{"compound": "OsRuAl4", "space_group": "Pmc21", "system": "1/1 SL", "method": "HSE12", "mean atomic volume [Å³ per atom]": 14}
{"compound": "BaLaLuO2", "space_group": "Pmmn", "system": "2/2 SL", "method": "PBEsol", "mean atomic volume [Å³ per atom]": 29}
{"compound": "MgIr2CoC", "space_group": "P4/mmm", "method": "r2SCAN", "remark": "doubtful", "mean atomic volume [Å³ per atom]": 13}
{"compound": "Zn2Cd2S2SeTe", "space_group": "C2", "system": "1/1 SL", "method": "SevenNet-0 (machine-learned potential)", "mean atomic volume [Å³ per atom]": 26}
{"compound": "inverse Heusler Mn2CoSi", "space_group": "F-43m", "method": "MACE-MPA-0 (machine-learned potential)", "mean atomic volume [Å³ per atom]": 11}
{"compound": "Sc2Rh4Ni2BC", "space_group": "P4/mmm", "system": "1 + 1 superlattice", "method": "PBEsol", "mean atomic volume [Å³ per atom]": 13}
{"compound": "Ru2BC", "space_group": "P-6m2", "system": "1 + 1 superlattice", "method": "MS-PBEl", "mean atomic volume [Å³ per atom]": 10}
{"compound": "La2NiPtCu4", "space_group": "Pm", "system": "1/1 SL", "method": "r2SCAN", "mean atomic volume [Å³ per atom]": 19}
{"compound": "Ti2CuAl2", "space_group": "I4mm", "method": "r2SCAN", "mean atomic volume [Å³ per atom]": 15}
{"compound": "HfNbSe2Te2", "space_group": "P3m1", "method": "LDA", "mean atomic volume [Å³ per atom]": 24}
{"compound": "Na2Sr2ZnHgBi2", "space_group": "P-4m2", "system": "1/1 SL", "method": "PBEsol", "mean atomic volume [Å³ per atom]": 29}
{"compound": "NbIrSi", "space_group": "F-43m", "method": "PBEsol", "mean atomic volume [Å³ per atom]": 17, "expt.": "NbIrSi (Pnma): volume = 14.76 Å³/atom (diffraction)"}
{"compound": "SnGeO4", "space_group": "Cmmm", "system": "1/1 SL", "method": "PET-OMat-S (machine-learned potential)", "mean atomic volume [Å³ per atom]": 11}
{"compound": "SnGeSi2C2", "space_group": "I-4m2", "system": "1/1 SL", "method": "PBEsol", "mean atomic volume [Å³ per atom]": 16}
{"compound": "TaTi", "space_group": "P-6m2", "system": "3/3 SL", "method": "EAM (force field)", "mean atomic volume [Å³ per atom]": 18}
{"compound": "SrCaGe2N2", "space_group": "P4mm", "system": "1 + 1 superlattice", "method": "optB88-vdW", "mean atomic volume [Å³ per atom]": 18}
{"compound": "AgAuGa2S4", "space_group": "P2221", "system": "2/2 SL", "method": "r2SCAN", "mean atomic volume [Å³ per atom]": 21}
{"compound": "WPtPd", "space_group": "Imm2", "method": "PBEsol", "mean atomic volume [Å³ per atom]": 15}
{"compound": "Hf2Nb2C2SeS", "space_group": "P3m1", "system": "2 + 2 superlattice", "method": "r2SCAN", "mean atomic volume [Å³ per atom]": 15}
{"compound": "WMoRuRh", "space_group": "P4/mmm", "system": "4/4 SL", "method": "PET-OMat-S (machine-learned potential)", "mean atomic volume [Å³ per atom]": 15}
{"compound": "Hf2CuPd", "space_group": "P4mm", "system": "1/1 SL", "method": "PET-OMAD-S (machine-learned potential)", "mean atomic volume [Å³ per atom]": 17}
{"compound": "Au", "space_group": "Im-3m", "method": "sX-LDA", "mean atomic volume [Å³ per atom]": 17, "expt.": "Au (Fm-3m): volume = 16.96 Å³/atom (diffraction)"}
{"compound": "CuInSeS", "space_group": "P-4", "system": "2 + 2 superlattice", "method": "AM05", "mean atomic volume [Å³ per atom]": 23}
{"compound": "Pt2Mg3Ag3", "space_group": "R-3m", "system": "1/1 SL", "method": "rSCAN", "mean atomic volume [Å³ per atom]": 17}